crystal; symmetry; case; functional; remark; highest Γ-point phonon frequency [cm^-1]; expt.
Ti4AlC2S; P-6m2; -; PET-OMAD-S (machine-learned potential); without LO-TO splitting; 640; -
HfPdCoGa; F-43m; -; MACE-MPA-0 (machine-learned potential); without LO-TO splitting; 168; -
Mn2Ir4TlAl; P4/mmm; -; DFT (r2SCAN); "not the ground state; without LO-TO splitting"; 344; -
KPtH3; P63/mmc; -; PET-OMat-S (machine-learned potential); without LO-TO splitting; 1510; -
Ba2P2O5; P4/mmm; -; DFT (PBEsol); without LO-TO splitting; 514; -
W3Ag2Ni; P4/mmm; -; DFT (PBEsol); without LO-TO splitting; 207; -
Ba3Ag2P4; C2/m; -; PET-MAD-S 1.6 (machine-learned potential); without LO-TO splitting; 331; -
dibarium ferrite; P4/mmm; -; DFT (PBEsol); "not the ground state; doubtful; without LO-TO splitting"; 518; -
dicalcium aluminate; Immm; -; MACE-MPA-0 (machine-learned potential); without LO-TO splitting; 1045; -
Sc2TaC2; C2/c; -; DFT (PBEsol); without LO-TO splitting; 698; -
Bi2Al3P3S3; Pmm2; -; PET-OMat-S (machine-learned potential); without LO-TO splitting; 428; -
Pd8Al; I4/mmm; -; MACE-MPA-0 (machine-learned potential); without LO-TO splitting; 204; -
Ag2PuCl6; C2/m; -; DFT (r2SCAN); "doubtful; without LO-TO splitting"; 288; -
Ge3Si2C; Cm; -; PET-OMAD-S (machine-learned potential); without LO-TO splitting; 606; -
anatase (titania); -; +2% biaxial strain in the (001) plane, other dimensions held; DFT (PBEsol); without LO-TO splitting; 567; unstrained TiO2 (anatase, I41/amd): highest zone-centre phonon 639 cm⁻¹ (powder, Raman)
C10H12N2O8S2; P-1; at 2 GPa; rVV10; without LO-TO splitting; 3211; -
HfCdMg2; P4/mmm; -; BEEF-vdW; without LO-TO splitting; 265; -
Li2CdSiS2Se2; Fmm2; -; MACE-MPA-0 (machine-learned potential); without LO-TO splitting; 456; -
In5NAs4; I4/mmm; -; PET-OMat-S (machine-learned potential); without LO-TO splitting; 508; -
BaCu2TiS4; I222; -; MACE-MPA-0 (machine-learned potential); without LO-TO splitting; 378; -
In7P2As2Sb3; R3m; -; MACE-MPA-0 (machine-learned potential); without LO-TO splitting; 288; -
Li3MgIr4Zn4; Cm; -; SevenNet-l3i5 (machine-learned potential); without LO-TO splitting; 495; -
RuInSe4; P2_1/c; -; MACE-MPA-0 (machine-learned potential); "doubtful: it relaxed to a cell whose proportions differ from the given one's by over 8%; without LO-TO splitting"; 208; -
CsAuBr2; P4/nmm; -; PET-OMAD-S (machine-learned potential); without LO-TO splitting; 170; -